With r²SCAN+rVV10, we obtain for CuGaSe₂SiTe₂ [C2] an average volume per atom of 26 Å³/atom.

With r²SCAN+rVV10, we obtain for RhTi₄Te₁₀ (rhodium titanium telluride) [C2/m] an average volume per atom of 27 Å³/atom.

Calculations on AlCuIP [R3m] with HSE06+D3 yield an average volume per atom of 23 Å³/atom.

With DFT-PBEsol, we obtain for Mo₅N₈ (molybdenum nitride) [Cmcm] an average volume per atom of 13 Å³/atom.

With DFT-r2SCAN, we obtain for intermetallic Mg₄Ag₃Tl [P4/mmm] an average volume per atom of 19 Å³/atom.

With DFT-r2SCAN, we obtain for Sm2Zr2O5SeS [P4/nmm] an average volume per atom of 18 Å³/atom.

Calculations on Ba₃Ta₄O₁₂ (barium tantalum oxide) [Im3̄m] with DFT-r2SCAN yield an average volume per atom of 14 Å³/atom.

With r²SCAN+rVV10, we obtain for Lu₂TlB₃ (lutetium thallium boride) [P3̄m1] an average volume per atom of 14 Å³/atom.

Calculations on ordered Cd₀.₂Zn₀.₈S [I4̄] with r²SCAN+rVV10 yield an average volume per atom of 20 Å³/atom.

With rev-vdW-DF2, we obtain for Ba2CaCu2Si2 [R-3m] an average volume per atom of 28 Å³/atom.

With HSE06+D3, we obtain for InSiTe3 [P-31m] an average volume per atom of 29 Å³/atom.

With DFT-r2SCAN, we obtain for Zr2AlN [P63/mmc] an average volume per atom of 16 Å³/atom.

With r²SCAN+U, we obtain for Pb₂MnO₆ (lead manganese oxide) [P4₂/mnm] an average volume per atom of 12 Å³/atom.

With DFT-r2SCAN, we obtain for Ti10Si5Te2 [Ccce] an average volume per atom of 16 Å³/atom.

In experiments on ZnSb2O4 (P42/mbc), the volume is 15.28 Å³/atom (diffraction). Calculations on ZnSb2O4 [Pbcn] with r²SCAN+rVV10 yield an average volume per atom of 15 Å³/atom.

Calculations on Na₃CuMo₂O₈ (sodium copper molybdenum oxide) [C2/m] with DFT-r2SCAN yield an average volume per atom of 13 Å³/atom.